DFT results

1. Eu2H3Cl (space group P-3m1): WC computed band gap 0.0 eV
2. monoclinic N (space group C2/c): HSE06+D3 computed band gap 9.6 eV [lab value: N2 (Pa-3): optical gap 8.5 eV (film, 6 K, VUV absorption)]
3. MgAu2SiS2Se2 (space group C2): LDA+SOC computed band gap 1.6 eV
4. trigonal Ga3Se2S (space group P3m1), at 2 GPa: HSE06+D3 computed band gap 1.8 eV
5. HgCoC4N4Se4 (space group I-4): hybrid DFT (HSE06) computed band gap 3.1 eV
6. C4H5IN2O (space group P-1), at 2 GPa: HSE06+D3(BJ) computed band gap 4.5 eV
7. AuZnInSe3 (space group Cm): PBEsol0 computed band gap 0.7 eV
8. trigonal CdPbTeO6 (space group P312): MS-B86bl computed band gap 0.0 eV
9. tetragonal AgZn2GaTe4 (space group I-42m): hybrid DFT (HSE06) computed band gap 1.6 eV
10. triclinic ZnIn3AsSe4 (space group P1), P1 order with 39% unlike pairs: evGW0@r2SCAN computed band gap 1.7 eV
11. monoclinic C2H2Cl4 (space group P21/c), at 0.5 GPa: r2SCAN+D3(BJ) computed band gap 5.4 eV
12. tetragonal Lu2WMo (space group P4mm), -3% biaxial strain in the (100) plane: DFT (PBEsol) computed band gap 0.0 eV
13. Ga3AlAs4 (space group P3m1): hybrid DFT (HSE06) computed band gap 1.5 eV [lab value: Ga0.75Al0.25As (alloy, F-43m): band gap 1.81 eV (film, 300 K, direct, reflectivity)]
14. monoclinic NiLi2CuO4 (space group P2/m): PBEsol+DMFT computed band gap 0.0 eV
15. tetragonal SrLaRu2Ge2 (space group P4mm), +4.5% shear strain between [100] and [001]: HISS computed band gap 0.0 eV
16. C4H4TlI3N2 (space group P-1), -1.5% uniaxial strain along [010]: GW (G0W0 from r2SCAN) computed band gap 3.9 eV
17. H4MnAs3NS6 (space group R3): DFT (r2SCAN) computed band gap 1.9 eV [lab value: band gap 2.08 eV (optical absorption edge)]
18. tetragonal ZrSiO4 (space group I41/amd), +2% biaxial strain in the (110) plane, other dimensions held: hybrid DFT (HSE06) computed band gap 6.3 eV [lab value: unstrained ZrSiO4 (body-centred tetragonal, I41/amd): band gap 6.5 eV (approximate experimental value)]
19. YSc2GaC (space group P4/mmm), on the lattice of YSc2AlC: hybrid DFT (HSE06) computed band gap 0.0 eV
20. stannite CuMn2InSe4, +1% uniaxial strain along [110]: DFT (r2SCAN) computed band gap 1.2 eV
21. triclinic Lu2TaNbO8 (space group P-1): B3PW91 computed band gap 5.4 eV
22. orthorhombic FeCoNi6 (space group Cmcm), +0.5% biaxial strain in the (010) plane: hybrid DFT (HSE06) computed band gap 0.0 eV
23. monoclinic C4S6 (space group P21/c), at 3 GPa: r2SCAN+D3(BJ) computed band gap 1.3 eV
24. cubic La2FeTiSe6 (space group Fm-3m): DFT (PBEsol) computed band gap 0.0 eV
25. 2H-MoTe2 (space group P63/mmc), +2.25% shear strain between [1-100] and [0001]: vdW-DF2 computed band gap 0.6 eV [lab value: unstrained MoTe2 (P63/mmc): band gap 1.0 eV (indirect, bulk)]
26. orthorhombic Hf2ZrTiN4 (space group Pmmm): HSE12s computed band gap 0.0 eV
27. trigonal Ge2As2Te5 (space group P-3m1), +1% uniaxial strain along [0001]: DFT (PBEsol) computed band gap 0.3 eV
28. monoclinic Sn2S3Se (space group Pm): HSE06@PBE computed band gap 1.7 eV
29. tetragonal MgZn2O3 (space group I-4m2), +1% biaxial strain in the (110) plane: DFT (r2SCAN) computed band gap 1.9 eV [lab value: MgZn2O3 (alloy, P63mc): band gap 3.99 eV (film, optical transmission)]
30. tetragonal SbSeO (space group I4/mmm): hybrid DFT (HSE06) computed band gap 0.5 eV
31. SnS2, isolated sheet, +2.4% biaxial strain in its plane: DFT (PBEsol) computed band gap 1.6 eV
32. Ta2B (space group I4/mcm), +3% uniaxial strain along [100], other dimensions held: vdW-DF-cx computed band gap 0.0 eV [lab value: unstrained Ta2B (C16 (Al2Cu type), I4/mcm): band gap 0 eV (a metal, no gap)]